Simulation summary

Y2Pt3Al (P-3m1) was studied in the learned potential PET-MAD, at its own relaxed structure and not DFT's, where its equilibrium volume predicted by a machine-learned interatomic potential equals 20.62 A^3/atom, its E$_f$ (MLIP energies, MLIP-relaxed geometries) equals -1.218 eV/atom and its MLIP energy above competing phases (MLIP-relaxed structures) equals 99 meV per atom.
Within the learned potential PET-OMat, at its own relaxed structure and not DFT's, lithium praseodymium zirconium antimonide (Li$_2$PrZrSb$_3$) (R3m) is found to have an equilibrium volume predicted by a machine-learned interatomic potential of 26.20 A^3/atom, an E$_f$ (MLIP energies, MLIP-relaxed geometries) of -0.717 eV/atom and a MLIP energy above competing phases (MLIP-relaxed structures) of 92 meV per atom.
Within the learned potential PET-OMATPES, at its own relaxed structure and not DFT's, sodium nickel telluride (Na$_2$NiTe$_2$) (Ibam) is found to have an equilibrium volume predicted by a machine-learned interatomic potential of 26.84 A^3/atom, an E$_f$ (MLIP energies, MLIP-relaxed geometries) of -0.679 eV/atom and a MLIP energy above competing phases (MLIP-relaxed structures) of 86 meV per atom.
Within the learned potential PET-MAD, at its own relaxed structure and not DFT's, magnesium ruthenium rhodium boride (Mg$_2$Ru$_3$Rh$_3$B$_4$) (P6/mmm) is found to have an equilibrium volume predicted by a machine-learned interatomic potential of 12.57 A^3/atom, an E$_f$ (MLIP energies, MLIP-relaxed geometries) of -0.366 eV/atom and a MLIP energy above competing phases (MLIP-relaxed structures) of 145 meV per atom.
Within the learned potential PET-MAD, at its own relaxed structure and not DFT's, tetragonal perovskite SnTiO$_3$ is found to have an equilibrium volume predicted by a machine-learned interatomic potential of 13.42 A^3/atom, an E$_f$ (MLIP energies, MLIP-relaxed geometries) of -2.476 eV/atom and a MLIP energy above competing phases (MLIP-relaxed structures) of 86 meV per atom.
Within the learned potential PET-MAD, at its own relaxed structure and not DFT's, sodium molybdenum rhodium arsenide (Na$_3$MoRh$_2$As$_3$) (P2$_1$/m) is found to have an equilibrium volume predicted by a machine-learned interatomic potential of 19.49 A^3/atom, an E$_f$ (MLIP energies, MLIP-relaxed geometries) of -0.518 eV/atom and a MLIP energy above competing phases (MLIP-relaxed structures) of 26 meV per atom.
Within the learned potential PET-OMATPES, at its own relaxed structure and not DFT's, CrN (chromium nitride) (R$\bar{3}$m) is found to have an equilibrium volume predicted by a machine-learned interatomic potential of 9.06 A^3/atom, an E$_f$ (MLIP energies, MLIP-relaxed geometries) of -0.818 eV/atom and a MLIP energy above competing phases (MLIP-relaxed structures) of 21 meV per atom. As measured, CrN (Fm-3m) has a volume of 8.92 Å³/atom (diffraction) and a formation enthalpy of -29.8 kcal/mol (298 K).
Within the learned potential PET-OMATPES, at its own relaxed structure and not DFT's, cesium copper cobalt oxide (Cs$_3$CuCoO$_4$) (P2$_1$/m) is found to have an equilibrium volume predicted by a machine-learned interatomic potential of 22.79 A^3/atom, an E$_f$ (MLIP energies, MLIP-relaxed geometries) of -1.244 eV/atom and a MLIP energy above competing phases (MLIP-relaxed structures) of 52 meV per atom.
ZnMn4O8 (P3m1) was studied in the learned potential PET-OMATPES, at its own relaxed structure and not DFT's, where its equilibrium volume predicted by a machine-learned interatomic potential equals 10.48 A^3/atom, its E$_f$ (MLIP energies, MLIP-relaxed geometries) equals -1.894 eV/atom and its MLIP energy above competing phases (MLIP-relaxed structures) equals 113 meV per atom.
ThIn intermetallic (P4/mmm) was studied in the learned potential PET-MAD, at its own relaxed structure and not DFT's, where its equilibrium volume predicted by a machine-learned interatomic potential equals 27.72 A^3/atom, its E$_f$ (MLIP energies, MLIP-relaxed geometries) equals -0.483 eV/atom and its MLIP energy above competing phases (MLIP-relaxed structures) equals 19 meV per atom. Measurements on ThIn (Pbcm) find a volume of 29.22 Å³/atom (diffraction).
Within the learned potential PET-MAD, at its own relaxed structure and not DFT's, potassium lanthanum magnesium antimonide (KLaMgSb$_2$) (P2$_1$/m) is found to have an equilibrium volume predicted by a machine-learned interatomic potential of 35.74 A^3/atom, an E$_f$ (MLIP energies, MLIP-relaxed geometries) of -0.928 eV/atom and a MLIP energy above competing phases (MLIP-relaxed structures) of 133 meV per atom.
Ta$_2$BO$_2$ (P$\bar{3}$m1) was studied in the learned potential PET-MAD, at its own relaxed structure and not DFT's, where its equilibrium volume predicted by a machine-learned interatomic potential equals 12.29 A^3/atom, its E$_f$ (MLIP energies, MLIP-relaxed geometries) equals -1.767 eV/atom and its MLIP energy above competing phases (MLIP-relaxed structures) equals 329 meV per atom.
BaRh4Ge4 (Cmmm) was studied in the learned potential PET-MAD, at its own relaxed structure and not DFT's, where its equilibrium volume predicted by a machine-learned interatomic potential equals 21.87 A^3/atom, its E$_f$ (MLIP energies, MLIP-relaxed geometries) equals -0.570 eV/atom and its MLIP energy above competing phases (MLIP-relaxed structures) equals 149 meV per atom.
Within the learned potential PET-MAD, at its own relaxed structure and not DFT's, thallium aluminum telluride (TlAl$_3$Te$_5$) (Cmc2$_1$) is found to have an equilibrium volume predicted by a machine-learned interatomic potential of 36.54 A^3/atom, an E$_f$ (MLIP energies, MLIP-relaxed geometries) of -0.558 eV/atom and a MLIP energy above competing phases (MLIP-relaxed structures) of 23 meV per atom.
Within the learned potential PET-OMat, at its own relaxed structure and not DFT's, cesium neodymium rhodium arsenide (CsNdRh$_4$As$_4$) (P4/mmm) is found to have an equilibrium volume predicted by a machine-learned interatomic potential of 21.60 A^3/atom, an E$_f$ (MLIP energies, MLIP-relaxed geometries) of -0.705 eV/atom and a MLIP energy above competing phases (MLIP-relaxed structures) of 60 meV per atom.
Within the learned potential PET-MAD, at its own relaxed structure and not DFT's, Sr2Bi5O8Cl3 (P4/mmm) is found to have an equilibrium volume predicted by a machine-learned interatomic potential of 18.94 A^3/atom, an E$_f$ (MLIP energies, MLIP-relaxed geometries) of -1.798 eV/atom and a MLIP energy above competing phases (MLIP-relaxed structures) of 49 meV per atom.
vanadium iron hydride (V$_2$FeH$_6$) (Fm$\bar{3}$m) was studied in the learned potential PET-OMATPES, at its own relaxed structure and not DFT's, where its equilibrium volume predicted by a machine-learned interatomic potential equals 6.26 A^3/atom, its E$_f$ (MLIP energies, MLIP-relaxed geometries) equals 0.010 eV/atom and its MLIP energy above competing phases (MLIP-relaxed structures) equals 170 meV per atom.
LuNiPb2 (Cmcm) was studied in the learned potential PET-OMATPES, at its own relaxed structure and not DFT's, where its equilibrium volume predicted by a machine-learned interatomic potential equals 22.52 A^3/atom, its E$_f$ (MLIP energies, MLIP-relaxed geometries) equals -0.215 eV/atom and its MLIP energy above competing phases (MLIP-relaxed structures) equals 128 meV per atom.
aluminum zirconium telluride (AlZrTe) (P4/nmm) was studied in the learned potential PET-MAD, at its own relaxed structure and not DFT's, where its equilibrium volume predicted by a machine-learned interatomic potential equals 22.39 A^3/atom, its E$_f$ (MLIP energies, MLIP-relaxed geometries) equals -0.752 eV/atom and its MLIP energy above competing phases (MLIP-relaxed structures) equals 100 meV per atom.
nickel osmium silicide (NiOsSi) (P$\bar{6}$2m) was studied in the learned potential PET-OMATPES, at its own relaxed structure and not DFT's, where its equilibrium volume predicted by a machine-learned interatomic potential equals 11.98 A^3/atom, its E$_f$ (MLIP energies, MLIP-relaxed geometries) equals -0.332 eV/atom and its MLIP energy above competing phases (MLIP-relaxed structures) equals 54 meV per atom.
Within the learned potential PET-MAD, at its own relaxed structure and not DFT's, yttrium copper oxide (Y$_2$CuO$_4$) (Cmce) is found to have an equilibrium volume predicted by a machine-learned interatomic potential of 12.43 A^3/atom, an E$_f$ (MLIP energies, MLIP-relaxed geometries) of -2.969 eV/atom and a MLIP energy above competing phases (MLIP-relaxed structures) of 18 meV per atom.
LuBe2C2 (P-3m1) was studied in the learned potential PET-MAD, at its own relaxed structure and not DFT's, where its equilibrium volume predicted by a machine-learned interatomic potential equals 9.80 A^3/atom, its E$_f$ (MLIP energies, MLIP-relaxed geometries) equals -0.282 eV/atom and its MLIP energy above competing phases (MLIP-relaxed structures) equals 126 meV per atom.
Within the learned potential PET-OMATPES, at its own relaxed structure and not DFT's, lithium chromium fluoride (Li$_3$CrF$_6$) (R$\bar{3}$) is found to have an equilibrium volume predicted by a machine-learned interatomic potential of 10.02 A^3/atom, an E$_f$ (MLIP energies, MLIP-relaxed geometries) of -3.192 eV/atom and a MLIP energy above competing phases (MLIP-relaxed structures) of 5 meV per atom.
GdOF (Pm) was studied in the learned potential PET-OMATPES, at its own relaxed structure and not DFT's, where its equilibrium volume predicted by a machine-learned interatomic potential equals 21.55 A^3/atom, its E$_f$ (MLIP energies, MLIP-relaxed geometries) equals -3.926 eV/atom and its MLIP energy above competing phases (MLIP-relaxed structures) equals 197 meV per atom. When GdOF (R-3m) is measured, the formation enthalpy is -1201 kJ/mol (powder, 298 K, oxide melt drop solution calorimetry).